First-principles data

Q: What does PBE+D3(BJ) give for 3R-MoSe2 (R3m, no. 160)?
A: The cell length a is 3.284 angstrom, the c-axis lattice parameter is 18.98 angstrom, the calculated density is 7.135 g/cc, the average nearest-neighbor distance ⟨dNN⟩ is 2.528 angstrom and the average distance from Se to its 3 nearest neighbors is 2.528 angstrom.
Experiment gives it a = 3.292, c = 19.392 Å (3-layer polytype, powder). Experiment gives MoSe2 (2H, P63/mmc) a density of 6.9 g/cm³.

Task: estimate the PBEsol result for rutile (TiO2).
Answer: cell length a 4.585 angstrom, c-axis lattice parameter 2.938 angstrom, calculated density 4.295 g/cc, average nearest-neighbor distance ⟨dNN⟩ 1.941 angstrom and shortest interatomic contact 1.941 angstrom
In the lab, it shows a = 4.585, c = 2.953 Å (rutile) and a density of 4.24 g/cm³ (rutile, specific gravity of mineral).